{"formula": "orthorhombic CsGaTe2", "sg": "Ama2", "case": "+0.75% shear deformation between [100] and [001]", "xc": "DFT-PBEsol", "reciprocal of the direction-averaged inverse hole effective mass [mₑ]": 0.572, "strain energy per atom [meV/atom]": -0.006, "shear stress σs [GPa]": -0.004}
{"formula": "Co8InSiAl6", "sg": "Fmmm", "case": "spins ferromagnetic", "xc": "DFT-PBEsol", "total magnetic moment per atom [Bohr magnetons per atom]": 0.08}
{"formula": "orthorhombic bismuth trifluoride", "sg": "Cmcm", "xc": "PBEsol+D3(BJ)", "theoretical minimum direct band gap [eV]": 4.785}
{"formula": "tetragonal YMn2B2", "sg": "I4/mmm", "xc": "DFT (LDA)", "total magnetic moment per atom [Bohr magnetons per atom]": 0.26}
{"formula": "monoclinic Sc4AlSiNO8", "sg": "P21/c", "xc": "DFT-r2SCAN", "formation enthalpy [eV per atom]": -3.35}
{"formula": "Na2MnSnSe4", "sg": "I-4", "case": "+1.2% uniaxial strain along [001]", "xc": "DFT-PBEsol", "maximum local spin moment [μB]": 4.105, "strain energy per atom [meV/atom]": 0.018, "uniaxial stress σ (positive in tension) [GPa]": 0.043}
{"formula": "orthorhombic PtAlO4", "sg": "Cmmm", "xc": "DFT-PBEsol", "density of electronic states g(E) within roughly 0.4 eV on either side of the Fermi level [states/eV per atom]": 0.393, "configurational energy (I41md ordering taken as zero) [meV/atom]": 14.35}
{"formula": "rhombohedral Co2NiPt2", "sg": "R3m", "case": "at the lattice parameters of Co2NiAl2", "xc": "DFT (LDA)", "total magnetic moment per atom [Bohr magnetons per atom]": 0.85}
{"formula": "Ru8Ga", "sg": "I4/mmm", "xc": "DFT-PBEsol", "remark": "without LO-TO splitting", "maximum zone-center phonon frequency (no LO-TO splitting) [1/cm]": 256}
{"formula": "orthorhombic Pd6CuAl2", "sg": "Fmmm", "xc": "DFT-r2SCAN", "formation enthalpy [eV per atom]": -0.62}
{"formula": "tetragonal Tl2InBi3", "sg": "P4/mmm", "xc": "DFT-r2SCAN", "formation enthalpy [eV per atom]": 0.07}
{"formula": "tetragonal Rb2LiAuH6", "sg": "I4/mmm", "case": "uniaxial ε_[100] = +1%, ε⊥ = 0", "xc": "TASK", "remark": "doubtful", "electron band mass [mₑ]": 1.33}
{"formula": "tetragonal ZrGe4SiN8", "sg": "I-4", "xc": "SCAN+rVV10", "electron band mass [mₑ]": 0.27}
{"formula": "β-molybdenum disilicide", "case": "-1% [11-20] uniaxial strain", "xc": "Hartree-Fock", "median ħω of optical transitions [eV]": 9.857}
{"formula": "tetragonal HfCrN", "sg": "P4/nmm", "case": "uniaxial ε_[001] = +2%, ε⊥ = 0", "xc": "rev-vdW-DF2", "density of electronic states g(E) within roughly 0.2 eV on either side of the Fermi level [states/eV per atom]": 0.518}
{"formula": "tetragonal SmRuGe", "sg": "P4/nmm", "xc": "DFT-PBEsol", "average volume per atom [A^3/atom]": 20.4, "measured": "SmRuGe (Pnma): volume 19.11 Å³/atom (diffraction)"}